GGA-PBEsol run on α-cristobalite germanium dioxide, neutral F at an interstitial site, 24 atoms per supercell finished: maximum host-atom displacement = 0.580 Å
WC run on indium gallium aluminum oxide InGa₂AlO₆ (space group Cm, no. 8) (remark: doubtful) finished: directionally averaged hole effective mass (harmonic mean) = 4.329 m_e
SevenNet-l3i5 (machine-learned potential) run on indium aluminum phosphide In₃AlP₄ (space group I-42m, no. 121) finished: cell volume per atom = 25.1 Å^3/atom
HSE06@PBE run on LaBiO₂I₂ (space group P4mm, no. 99) finished: calculated band-gap energy = 2.41 eV
HSE run on BiSbTe₃, neutral Te vacancy defect (next to 2 Bi and 1 Sb) in a sheet, 20 atoms per supercell finished: calculated width of the largest electronic gap close to E_F = 0.533 eV, calculated occupied-unoccupied gap = 0.533 eV
PET-OMat-S (machine-learned potential) run on Cd3HgS3Se (space group P3m1), neutral Cd vacancy (site 1 of 3), 32-atom cell, from the pure elements finished: defect formation enthalpy ΔH_f = 3.65 eV
SevenNet-l3i5 (machine-learned potential) run on Mn₈Ru₄SiGe₃ (space group P-43m, no. 215) finished: incompressibility = 215 GPa
LDA run on Ga₄TeSeS₂ (space group P3m1, no. 156), Sb-for-Te substitution, site fraction 1/4 (remark: doubtful: it includes the strain energy of another functional's geometry) finished: ΔE_sub = 0.81 eV
MACE-MPA-0+D3(BJ) (machine-learned potential) run on zinc-blende gallium arsenide (space group F-43m, no. 216) finished: cell volume per atom = 22.8 Å^3/atom; vs expt.: volume = 22.59 Å³/atom (diffraction)
GGA-PBE run on SnSi₅C₆ (space group Cm, no. 8) finished: unit-cell parameter a = 5.510 Å, b-axis lattice constant = 9.551 Å, cell parameter along the c axis = 5.505 Å
GGA-PBEsol run on indium gallium yttrium nitride InGa₄YN₆ (space group P3m1, no. 156), As-for-N substitution (site 3 of 6), site fraction 1/18 finished: ΔE_sub = 1.02 eV
rVV10 run on VCrP₂Se₈ (space group C2, no. 5), sheet, 2-layer slab finished: energy of cleavage = 0.37 J m⁻²
MACE-MPA-0 (machine-learned potential) run on strontium palladium arsenide SrPd₂As₂ (space group I4/mmm, no. 139) finished: cell volume per atom = 20.3 Å^3/atom
r²SCAN run on tungsten molybdenum tantalum nitride W₂MoTaN₄ (space group P3m1, no. 156), (11-20)-oriented surface, t_film = 4.3 Å finished: near-Fermi-level density of states (DOS, window half-width ≈ 0.2 eV) = 0.540 states/eV per atom
LDA run on kyanite (Al₂SiO₅), neutral Al vacancy defect (site 3 of 4), 32-atom supercell, elemental reference states (remark: doubtful: it includes the strain energy of another functional's geometry) finished: defect formation enthalpy ΔH_f = 13.64 eV
GGA-PBE run on zinc-blende AlAs (space group F-43m), neutral Al-on-As antisite, 54-atom cell (remark: doubtful) finished: total spin moment m_s of the cell = 2 μB